{"formula": "Co3Mg2LiO8", "sg": "R3m", "xc": "PBEsol", "ρ [g/cm³]": 4.502, "mean nearest-neighbour distance [Å]": 1.889, "unit cell dimension a [Å]": 5.699, "c-axis lattice parameter [Å]": 14.17, "⟨d_NN⟩ (Co site, 6-fold coordination) [Å]": 1.884}
{"formula": "Nb4KO5F", "sg": "P4/mmm", "xc": "r2SCAN", "unit cell dimension a [Å]": 4.161, "c-axis lattice parameter [Å]": 8.374, "ρ [g/cm³]": 5.838, "mean nearest-neighbour distance [Å]": 2.171, "experiment": "a = 4.155, c = 8.377 Å (X-ray diffraction)"}